Calculated properties

Pd (Fm-3m) was studied in PBE, where its lattice constant a equals 3.939 Å, its density equals 11.56 g/cm³, its mean distance to the nearest neighbour equals 2.786 Å and its mean distance from Pd to its 12 nearest neighbours equals 2.786 Å. When Pd (Fm-3m) is measured, a = 3.87 Å (fcc) and the density is 11.97 g/cm³ (fcc). An ultrathin sheet of C (parallel-stacked bilayer, C on top of C) was studied in rev-vdW-DF2, where its lattice constant a equals 2.465 Å, its mean distance to the nearest neighbour equals 1.423 Å, its height between the outermost atoms equals 3.564 Å and its spacing of the two layers' centres equals 3.564 Å. Within r²SCAN+rVV10, an ultrathin sheet of MoTe2 (double layer, 180° relative rotation, Te facing a hollow of the other layer) is found to have a lattice constant a of 3.546 Å, a mean distance to the nearest neighbour of 2.724 Å and a height between the outermost atoms of 10.90 Å. An ultrathin sheet of CdCl2 (double layer, interlayer rotation 180°, Cl–Cl eclipsed across the interface) was studied in PBE+D3(BJ), where its lattice constant a equals 3.843 Å, its mean distance to the nearest neighbour equals 2.654 Å, its height between the outermost atoms equals 9.457 Å and its spacing of the two layers' centres equals 6.542 Å. Within PBEsol, CdHgS2 (#31) is found to have a lattice constant a of 4.152 Å, a lattice constant b of 7.169 Å, a lattice constant c of 6.763 Å, a density of 6.221 g/cm³, a mean distance to the nearest neighbour of 2.532 Å and a mean distance from Cd to its 4 nearest neighbours of 2.529 Å. wurtzite CdSe (P63mc) was studied in PBEsol, where its lattice constant a equals 4.296 Å, its lattice constant c equals 7.013 Å, its density equals 5.672 g/cm³, its mean distance to the nearest neighbour equals 2.629 Å and its mean distance from Cd to its 4 nearest neighbours equals 2.630 Å. In the lab, it shows a = 4.3 Å (hexagonal, point group 6mm, single crystal) and a density of 5.74 g/cm³ (300 K). Within r²SCAN+D3(BJ), In3GaTe2Se2 (P3m1) is found to have a lattice constant a of 4.104 Å, a lattice constant c of 17.23 Å, a density of 5.466 g/cm³, a mean distance to the nearest neighbour of 2.684 Å and a mean distance from Se to its 3 nearest neighbours of 2.622 Å. Within PBE+D3(BJ), a sheet of Zn2AsBr (two layers, parallel, Br over As) is found to have a lattice constant a of 4.116 Å, a mean distance to the nearest neighbour of 2.447 Å, a height between the outermost atoms of 10.88 Å and a spacing of the two layers' centres of 7.265 Å. An ultrathin sheet of PtSe2 (parallel-stacked bilayer, Se on top of Se) was studied in PBE+D3(BJ), where its lattice constant a equals 3.707 Å, its mean distance to the nearest neighbour equals 2.516 Å, its height between the outermost atoms equals 8.822 Å and its spacing of the two layers' centres equals 6.175 Å. TiWCo4 (#216) was studied in PBE, where its lattice constant a equals 6.619 Å, its density equals 10.71 g/cm³, its mean distance to the nearest neighbour equals 2.471 Å and its mean distance from Co to its 6 nearest neighbours equals 2.340 Å. Sr2TiRuO6 (P4/mmm) was studied in PBE, where its lattice constant a equals 3.925 Å, its lattice constant c equals 7.965 Å, its density equals 5.685 g/cm³, its mean distance to the nearest neighbour equals 2.121 Å and its mean distance from Sr to its 12 nearest neighbours equals 2.789 Å. Within PBE+D3(BJ), a sheet of InGaSe2 is found to have a lattice constant a of 3.889 Å, a mean distance to the nearest neighbour of 2.572 Å and a height between the outermost atoms of 5.129 Å. CuAu-ordered Ga2PAs was studied in PBEsol, where its lattice constant a equals 3.922 Å, its lattice constant c equals 5.548 Å, its density equals 4.774 g/cm³, its mean distance to the nearest neighbour equals 2.388 Å and its mean distance from Ga to its 4 nearest neighbours equals 2.402 Å. rhombohedral BiAlO3 (R3c) was studied in PBEsol, where its lattice constant a equals 5.362 Å, its lattice constant c equals 13.25 Å, its density equals 8.575 g/cm³, its mean distance to the nearest neighbour equals 1.974 Å and its mean distance from Al to its 6 nearest neighbours equals 1.923 Å. When it is measured, a = 5.375, c = 13.391 Å (powder) and the density is 8.201 g/cm³ (perovskite, from unit-cell volume). An ultrathin sheet of WSeTe (two monolayers in the same orientation, selenium above tungsten) was studied in rev-vdW-DF2, where its lattice constant a equals 3.419 Å, its mean distance to the nearest neighbour equals 2.615 Å, its height between the outermost atoms equals 10.31 Å and its spacing of the two layers' centres equals 6.797 Å. Within PBE+D3(BJ), a sheet of MoSeTe is found to have a lattice constant a of 3.387 Å, a mean distance to the nearest neighbour of 2.596 Å and a height between the outermost atoms of 3.494 Å.